First-principles data

LiO4Cl [Cmcm] was studied in GGA-PBEsol, where its volume equals 12.2 Å3/atom. Measurements on LiO4Cl (Pnma) find a volume of 11.91 Å³/atom (173 K, diffraction).